Calculated properties

- orthorhombic RbBa2TaO5 (100) (Immm), 4.0 Å thick film: HSE03 theoretical minimum direct energy gap 3.106 eV
- corundum-type V2O3 (11-20), 4.8 Å thick film: HSE06 (remark: doubtful) theoretical energy band gap 0.2 eV [observed: bulk V2O3 (monoclinic, antiferromagnetic insulator, C2/c): band gap = 0.75 eV (single crystal, optical conductivity)]
- monoclinic BaPdO3 (010) (C2/m), 8.4 Å thick film: PBEsol electron affinity χ 4.1 eV
- hexagonal TiVC2 (11-20) (P63/mmc), 6.0 Å thick film: HSEsol average DOS within approximately ±0.2 eV of the Fermi level 0.402 states/eV per atom
- orthorhombic ScSbTe3 (010) (Pnma), 4.2 Å thick film: HSE06 theoretical energy band gap 1.6 eV
- tetragonal SrNi2Ge2 (I4/mmm): PBEsol mean atomic volume 17 Å^3/atom
- monoclinic Sn2PbCd2S5 (C2/m): MS-PBEl orientationally averaged effective hole mass (harmonic average) 0.277 m_e
- monoclinic SrLaAgSe3 (100) (P21/m), 7.6 Å thick film: HSE06 mean NN distance 2.791 Å, film thickness (nucleus to nucleus) 6.840 Å, shortest interatomic contact 2.694 Å
- cubic ZrV2O7 (Pa-3), Ir_V, 1 of 8 replaced: r²SCAN lattice constant a 8.920 Å, average distance from the dopant site to its 4 nearest neighbors 1.823 Å, per-atom volume change ΔV/V_0 0.126 %
- monoclinic Lu4Al3GaC4 (Cm): r2SCAN+SOC (remark: doubtful: it includes the strain energy of another functional's geometry) formation energy from the elements -0.6 eV per atom
- CuIn2S2Se2 (C2), neutral Se vacancy, 35-atom cell, from the pure elements: BEEF-vdW (remark: doubtful: it includes the strain energy of another functional's geometry) formation energy E_f 0.8 eV
- monoclinic KLiMgO2 (C2/m), neutral V_O (5-fold site), 30-atom supercell: PBEsol theoretical largest spacing between adjacent energy levels near the Fermi level 2.041 eV, theoretical E_LUMO − E_HOMO 1.494 eV
- Ir2Ni (Immm), (100) surface, 12.1 Å film: rev-vdW-DF2 (remark: doubtful: it includes the strain energy of another functional's geometry) surface formation energy 3.1 J/m²
- kesterite-type Cu2ZnSnSe4, Te_Cu (site 1 of 2), 1 of 8 replaced: SevenNet-l3i5 (machine-learned potential) substitution energy E_sub 1.5 eV
- CaIn2Ge2 (P-3m1), (11-20) surface, 4.4 Å film: r2SCAN+D3(BJ)-ATM electron affinity χ 3.9 eV
- orthorhombic La3Ir3Ga2 (110) (Cmcm), 7.8 Å thick film: r2SCAN+D3(BJ) surface formation energy 1.4 J/m²
- pyrite-type SiN2, Zn_Si, 1 of 16 replaced: LDA (remark: doubtful: the moment doesn't fit the electron count, so bands are partly filled on this k-mesh) net spin magnetization integrated over the cell 0.989 Bohr magnetons, maximum atom-resolved spin moment 0.102 Bohr magnetons
- Zr4N, (110) film, about 11 Å thick, with Ti for the outermost Zr: HSE06 net magnetization 0.3 μ_B/atom
- hexagonal KCuTe (11-20) (P-6m2), 11.0 Å thick film: PBEsol ionization energy 3.9 eV
- CaSnO3 (R-3), Mn substituting for Sn, 1 in 6: r2SCAN+rVV10 net spin magnetization integrated over the cell 3 Bohr magnetons, maximum atom-resolved spin moment 2.706 Bohr magnetons
- L21 Co2FeAl, Ag_Co, dopant: Ag, 6.25%: BEEF-vdW average DOS within approximately ±0.4 eV of the Fermi level 0.488 states/eV per atom, spin polarisation of the electronic states near the Fermi level -20.37 %, net spin magnetization integrated over the cell 40.25 Bohr magnetons, maximum atom-resolved spin moment 2.794 Bohr magnetons
- IrIn (C2/m), (100) surface, 12.0 Å film: HSE03 electron work function 4.1 eV
- orthorhombic YbAu3 (001) (Pmmn), 5.2 Å thick film: PBEsol (remark: doubtful: the cells may differ in a second way, such as a distortion that only some of them made, so their differences needn't come from the stated change) surface formation energy 0.8 J/m²
- cubic SrLaCoH6 (110) (F-43m), 10.3 Å thick film: LDA average DOS within approximately ±0.2 eV of the Fermi level 0.448 states/eV per atom, spin polarisation of the electronic states near the Fermi level 17.67 %, maximum atom-resolved spin moment 0.241 Bohr magnetons
- Y2CuTe (Cmcm), (010) surface, 11.2 Å film: r2SCAN+SOC average DOS within approximately ±0.2 eV of the Fermi level 0.612 states/eV per atom
- orthorhombic InSn5 (010) (Cmmm), 21.6 Å thick film: PBEsol electron work function 4.1 eV
- monoclinic BaTa2Se5S (Cm): PBEsol (remark: doubtful: the cell and its end members may not have kept one structure) mixing energy relative to BaTa2S6 and BaTa2Se6 in the C2/m structure 6.286 meV/atom
- InGa4N5 (Imm2), P substituting for N (next to 2 Ga and 2 In), 1 in 15: LDA theoretical largest spacing between adjacent energy levels near the Fermi level 0.471 eV, theoretical E_LUMO − E_HOMO 0.471 eV [observed: In0.20Ga0.80N (alloy, P63mc): band gap = 2.4 eV (film, 298 K, n-type, corrected for Fermi energy using interpolated electron mass, resonant Raman scattering)]
- tetragonal Fe4Ni5 (100) (I4/mmm), 7.5 Å thick film: PBEsol electron work function 4.4 eV
- monoclinic TiSn7O16 (C2): HSE06 ρ_calc 6.759 g/cc, mean NN distance 2.005 Å, lattice constant a 9.413 Å, unit-cell parameter b 11.43 Å, c 6.991 Å, lattice angle β of the conventional cell 132.1 deg
- GaAl3P3Sb (P3m1): HSE06 theoretical largest spacing between adjacent energy levels near the Fermi level 0.608 eV, theoretical E_LUMO − E_HOMO 0.608 eV
- rhombohedral Nb2VWC3 (11-20) (R3m), 6.1 Å thick film: r2SCAN+SOC theoretical energy band gap 0.0 eV